crystal & symmetry & system & method & result & experiment \\
\hline
rubidium manganese fluoride (Rb3MnF6) & #139 & - & GGA-PBE & maximum local spin moment 3.846 μB & - \\
Sr2ScNbO6 & Amm2 & +3% biaxial strain in the (010) plane & r²SCAN & calculated min. direct gap 2.358 eV & - \\
niobium selenide (NbSe2) & - & two-dimensional (2D) nanosheet, strained -2.4% along both in-plane axes & GGA-PBEsol & ⟨dNN⟩ 2.572 Å; thickness excluding van der Waals radii 3.405 Å; shortest Nb–X distance (X in the first shell) 2.572 Å; longest center-to-vertex distance in the Nb coordination polyhedron 2.572 Å & - \\
ZnSnO3 & R3c & +1.5% uniaxial strain along [0001], other dimensions held & GGA-PBE & ⟨dNN⟩ 2.040 Å; shortest Zn–X distance (X in the first shell) 2.030 Å; longest center-to-vertex distance in the Zn coordination polyhedron 2.030 Å & - \\
yttrium indium aluminum nitride (YInAl2N4) & #8 & - & r²SCAN & atomic volume 11.3 Å³ per atom & - \\
GaSc5N6 & Amm2 & - & PET-MAD-S 1.6 (machine-learned potential) & atomic volume 13.0 Å³ per atom & - \\
half-Heusler ScPtSb & F-43m & - & LDA & calculated band gap 0.71 eV & - \\
iridium cobalt silicide (IrCo3Si4) & #146 & -2% (0001) biaxial strain & GGA-PBE & lowest ω_opt(Γ) (< 0 if imaginary) 142.3 1/cm & - \\
niobium tungsten vanadium oxide (Nb2WVO8) & #35 & - & HSEsol & magnetic moment 0.24 μ_B/atom & - \\
yttrium tantalum oxide (Y3TaO7) & #20 & uniaxially strained by +2% along [010] & GGA-PBE & effective mass of electrons 1.13 m_e & - \\
nickel fluoride (NiF2) & #166 & pressurized to 3 GPa & rev-vdW-DF2 & maximum local spin moment 1.662 μB & NiF2 (rutile, P42/mnm) at ambient pressure: ordered moment 2 μB (for Ni) \\
indium oxide (In2O3) & #152 & -0.5% (11-20) biaxial strain & r²SCAN & effective mass of electrons 0.14 m_e & unstrained In2O3 (Ia-3): electron mass 0.3 m_e (crystalline) \\
HgTe & P63/mmc & - & r²SCAN & atomic volume 36.5 Å³ per atom & HgTe (F-43m): volume 33.70 Å³/atom (diffraction) \\
hexagonal close-packed La & - & +1.6% (0001) biaxial strain & r²SCAN & atomic volume 38.9 Å³ per atom & unstrained La (Fm-3m): volume 37.30 Å³/atom (diffraction) \\
InTe & P-6m2 & - & HSE06@PBE & calculated band gap 0.73 eV & InTe (I4/mcm): band gap 0.22 eV (polycrystal, optical absorption) \\
La2Sc2N3F3 & #6 & - & SevenNet-l3i5+D3(BJ) (machine-learned potential) & E_f -2.58 eV per atom & - \\